First-principles data

According to PET-OMat-S (machine-learned potential), Hf6MoGa2 intermetallic (P-62m) has a compression modulus of 111 GPa. According to PET-OMat-S (machine-learned potential), Pb2FeTaO6 (lead iron tantalate) (P4/mmm) has a compression modulus of 160 GPa. At the MACE-MPA-0+D3(BJ) (machine-learned potential) level, InGa4P3As2 (R3m) shows a compression modulus of 76 GPa. According to MACE-MPA-0 (machine-learned potential), Fe3MnPt3Ni5 intermetallic (Pmmm) has a compression modulus of 205 GPa. At the PET-OMat-S (machine-learned potential) level, MnFe4Pt2Pd3 intermetallic (Pm) shows a compression modulus of 158 GPa. According to GGA-PBE, Mg3SSeTe (Imm2) has a compression modulus of 44 GPa. At the SevenNet-l3i5 (machine-learned potential) level, TiMoCo4 (F-43m) shows a compression modulus of 249 GPa. According to MACE-MPA-0 (machine-learned potential), In4SiO8 (C2/m) has a compression modulus of 97 GPa. According to PBE+U, lutetium nickel phosphide (LuNiP) (F-43m) has a compression modulus of 118 GPa. According to PET-OMat-S (machine-learned potential), ordered ZnS0.6Te0.4 (R3m) has a compression modulus of 53 GPa. According to EAM (force field), PdPt4Ni3 (P4mm) has a compression modulus of 222 GPa. According to PET-OMat-S (machine-learned potential), TiNbCo4 intermetallic (F-43m) has a compression modulus of 196 GPa. At the PET-OMat-S (machine-learned potential) level, Au4AgPdSn6 intermetallic (P3m1) shows a compression modulus of 69 GPa. According to PET-OMat-S (machine-learned potential), CoWSi2 (P4/mmm) has a compression modulus of 205 GPa. According to PET-OMat-S (machine-learned potential), lithium vanadium selenide (LiVSe2) (R-3m) has a compression modulus of 49 GPa. At the PET-OMat-S (machine-learned potential) level, fluoroperovskite TlCaF3 shows a compression modulus of 50 GPa. According to EAM (force field), ZrTa (Cmmm) has a compression modulus of 148 GPa. At the GGA-PBEsol level, LuTaO4 (lutetium tantalate) (I-4m2) shows a compression modulus of 175 GPa. According to PET-OMAD-S (machine-learned potential), ordered AlAs0.5Sb0.5 (R3m) has a compression modulus of 57 GPa. At the SevenNet-0 (machine-learned potential) level, scandium gallium aluminum oxide (ScGa2AlO6) (R3) shows a compression modulus of 196 GPa. According to GFN1-xTB (tight binding), ordered GaP0.75As0.25 (I-42m) has a compression modulus of 66 GPa. At the PET-MAD-S 1.6 (machine-learned potential) level, MoZr2N3 (P-3m1) shows a compression modulus of 237 GPa. At the PET-MAD-S 1.6 (machine-learned potential) level, indium gold gallium phosphide (In2AuGaP4) (Pmm2) shows a compression modulus of 75 GPa. According to r2SCAN+D3(BJ), InAl3Sb2As2 (Amm2) has a compression modulus of 63 GPa. According to PET-MAD-S 1.6 (machine-learned potential), K2MgF2Cl2 (I4/mmm) has a compression modulus of 28 GPa. According to MACE-MPA-0 (machine-learned potential), Heusler TiRu2Al (Fm-3m) has a compression modulus of 199 GPa. According to MACE-MPA-0 (machine-learned potential), indium aluminum arsenide (In6AlAs7) (Cm) has a compression modulus of 55 GPa. According to GGA-PBE, RhCoAl2 intermetallic (P4/mmm) has a compression modulus of 186 GPa. At the SevenNet-l3i5 (machine-learned potential) level, ordered In0.5Ga0.5N (P3m1) shows a compression modulus of 141 GPa. According to GGA-PBEsol, ZrVCN (P4/mmm) (remark: doubtful) has a compression modulus of 266 GPa. At the GGA-PBEsol level, bct Sn (I4/mmm) shows a compression modulus of 56 GPa. Measurements on Sn (I4/mmm) find a bulk modulus of 56.65 GPa (body-centered tetragonal, high-pressure phase, extrapolated to zero pressure, diamond anvil XRD). At the PBE+D3(BJ) level, ε-gallium selenide shows a compression modulus of 31 GPa. Measurements on it find a bulk modulus of 28.6 GPa (the Reuss average, which is a lower bound, from measured elastic constants).